DFT results

LDA predicts that CuPt-ordered InGaSb2 (at a pressure of 1.5 GPa) has a cell volume per atom of 29.9 A^3/atom.
r2SCAN predicts that trigonal YGaAlN3 (P3m1) has a cell volume per atom of 10.7 A^3/atom.
SevenNet-l3i5 (machine-learned potential) gives NaI (Fm-3m) (at 1.5 GPa) a cell volume per atom of 32.1 A^3/atom. When NaI (Fm-3m) at ambient pressure is measured, the volume is 33.90 Å³/atom (diffraction).
PBEsol gives tausonite (SrTiO3) a cell volume per atom of 11.8 A^3/atom. In the lab, SrTiO3 (Pm-3m) shows a volume of 11.85 Å³/atom (diffraction).
PBE gives tetragonal NiPb3P4 (I-42m) a cell volume per atom of 26.1 A^3/atom.
PBEsol gives monoclinic Tl2BiSbS4 (C2/m) a cell volume per atom of 25.5 A^3/atom.
LDA gives zinc-blende GaAs (F-43m) a cell volume per atom of 22.2 A^3/atom. In the lab, GaAs (F-43m) shows a volume of 22.59 Å³/atom (diffraction).
PBEsol predicts that MgSiN2 (R-3m) has a cell volume per atom of 8.4 A^3/atom.
PBE predicts that monoclinic TiPt2NiSi4 (Pm) (uniaxial strain ∥ [010]: +2%) has a cell volume per atom of 14.9 A^3/atom.
MACE-MPA-0 (machine-learned potential) predicts that tetragonal Sr2HfSnO6 (P4/mmm) has a cell volume per atom of 14.0 A^3/atom.
r2SCAN gives monoclinic HfZrSiGe (Pm) (+1% (001) biaxial strain) a cell volume per atom of 18.0 A^3/atom.
MACE-MPA-0 (machine-learned potential) predicts that tetragonal Al2AsSb (P-4m2) (+2% (001) biaxial strain) has a cell volume per atom of 26.8 A^3/atom.
PBE+D3(BJ) predicts that trigonal InGa3Se4 (P3m1) has a cell volume per atom of 25.5 A^3/atom.
r2SCAN gives monoclinic Zr2TiPtSi4 (Pm) a cell volume per atom of 16.8 A^3/atom.
PBE+U predicts that Ba2ZrTiO6 (P4/mmm) has a cell volume per atom of 14.3 A^3/atom.
PBEsol gives monoclinic HfWO5 (Cm) (+0.5% (100) biaxial strain) a cell volume per atom of 14.2 A^3/atom.
MACE-MPA-0 (machine-learned potential) gives Ga2S2Te (I41md) a cell volume per atom of 27.3 A^3/atom.
SevenNet-0 (machine-learned potential) predicts that trigonal TiWC (P3m1) (-1% (10-10) biaxial strain) has a cell volume per atom of 12.8 A^3/atom.
PBE predicts that stannite-type Cu2ZnSnSe4 has a cell volume per atom of 24.3 A^3/atom. Experiment gives Cu2ZnSnSe4 (I-42m) a volume of 22.93 Å³/atom (diffraction).
PBE+D3(BJ) predicts that 1T-SnSSe has a cell volume per atom of 24.0 A^3/atom.
PET-OMAD-S (machine-learned potential) predicts that orthorhombic SnTiN2 (Ima2) has a cell volume per atom of 14.8 A^3/atom.
MACE-MPA-0 (machine-learned potential) gives B4 MgO a cell volume per atom of 12.1 A^3/atom. Measurements on MgO (Fm-3m) find a volume of 9.34 Å³/atom (diffraction).
MACE-MPA-0 (machine-learned potential) predicts that tetragonal Ge2ZrTiO6 (I4mm) (at a pressure of 15 GPa) has a cell volume per atom of 12.3 A^3/atom.
PBEsol predicts that rhombohedral HfNb3N4 (R-3m) (at a pressure of 2 GPa) has a cell volume per atom of 10.6 A^3/atom.